Simulation summary

At the PET-MAD-S 1.6 (machine-learned potential) level, intermetallic LiPtIn₂ (space group Fm3̄m) shows an atomic volume of 17 Å³/atom.
At the r2SCAN level, GaBSb2 (space group R3m) shows an atomic volume of 23 Å³/atom.
At the GFN1-xTB (tight binding) level, C₃GeSi₃Sn (space group P3m1) ((0001) plane strained biaxially by -1.5%) shows an atomic volume of 14 Å³/atom.
According to PBEsol, L10 PdPt (space group P4/mmm) has an atomic volume of 15 Å³/atom.
At the rSCAN level, h-BN-type magnesium monoxide shows an atomic volume of 11 Å³/atom. As measured, MgO (Fm-3m) has a volume of 9.34 Å³/atom (diffraction).
According to PBE, zinc-blende aluminum monophosphide ((111) plane strained biaxially by -1.6%) has an atomic volume of 20 Å³/atom.
According to SevenNet-l3i5 (machine-learned potential), cadmium copper tungsten oxide (CdCuW₂O₈) (space group P2) has an atomic volume of 12 Å³/atom.
At the PET-OMat-S (machine-learned potential) level, Fe3NiO4 (space group Pmmm) (+2% biaxial strain in the (001) plane) shows an atomic volume of 11 Å³/atom.